Q: What does rev-vdW-DF2 give for SnPbCl4 [#10]?
A: The volume per atom is 30.5 Å3/atom.

Task: estimate the PBEsol result for NaCuClI [R3m] (at 2 GPa).
Answer: volume per atom 23.8 Å3/atom

Q: What does PBEsol give for GeSiAs2O [#9] (biaxially strained by -2.4% in the (100) plane)?
A: The hole eff. mass (directional harmonic avg.) is 0.431 m0, the strain energy is 4.051 meV/atom and the half-trace of the in-plane stress tensor (compression negative) is -1.327 GPa.

Q: What does PBE+D3(BJ) give for CuSn5O6 [#99]?
A: The density of states N(E) averaged over approximately E_F ± 0.4 eV is 0.142 states/eV per atom.

Q: What does PBE give for beta-tin [#141]?
A: The cell length a is 5.931 Å, the c-axis lattice parameter is 3.227 Å, the mass per unit volume is 6.944 g/cc, the mean nearest-neighbour (NN) spacing is 3.074 Å and the closest interatomic contact involving tin is 3.074 Å.
As measured, it has a = 5.83, c = 3.182 Å (β-Sn, polycrystal, matrix phase in melt-spun Sn-3.5Ag alloy, X-ray diffraction) and a density of 7.28 g/cm³ (white (β), 298 K).

Task: estimate the MACE-MPA-0 (machine-learned potential) result for Fe3Co2Ni7 [#38].
Answer: G_VRH 98.20 GPa and isotropic Young's modulus in the Voigt–Reuss–Hill (VRH) scheme 253.0 GPa

Task: estimate the rigid-ion Morse (force field) result for Sn3GeO8 [#12] (ε_[010] = -1.6%, uniaxial).
Answer: strain energy 3.492 meV/atom and uniaxial stress σ (positive in tension) -6.249 GPa

Task: estimate the PBEsol result for NbSi3C4 [#156].
Answer: volume per atom 11.3 Å3/atom

Task: estimate the SevenNet-0 (machine-learned potential) result for alpha-cobalt(II) sulfate (biaxially strained by +1.2% in the (100) plane).
Answer: strain energy 0.789 meV/atom and half-trace of the in-plane stress tensor (compression negative) 0.921 GPa

Q: What does HSE06@PBE give for GaAlO3 [R-3]?
A: The calculated bandgap energy is 5.86 eV.
When GaAlO3 (alloy, R-3c) is measured, the band gap is 6.45 eV (film, XPS energy-loss onset).

Task: estimate the PBE result for NaLiClI [#160] (1 GPa).
Answer: volume per atom 24.4 Å3/atom

Task: estimate the LDA result for ZrCuSi2 [P4/nmm] (-1% biaxial strain in the (001) plane).
Answer: calculated bandgap energy 0.00 eV

Q: What does PBE give for a free-standing 2D crystal of carbon (uniaxial strain of -1% in the sheet plane, transverse to the shortest primitive vector) (remark: doubtful: the k-mesh, or the interpolation on it, may be too coarse; without LO-TO splitting)?
A: The top zone-centre optical mode is 1606 1/cm.

Q: What does GW (G₀W₀@PBE) give for 3C-SiC [F-43m] (+1% biaxial strain in the (001) plane)?
A: The calculated bandgap energy is 2.06 eV.
In the lab, unstrained SiC (cubic, F-43m) shows a band gap of 2.39 eV (300 K).

Task: estimate the PBEsol result for HfWNb2O8 [Cmm2].
Answer: enthalpy of formation -2.60 eV per atom

Task: estimate the PBE0+D3(BJ)-ATM result for Hg4ZnS5 [R3m] (-2.4% biaxial strain in the (10-10) plane, other dimensions held).
Answer: calculated minimum direct band gap 1.333 eV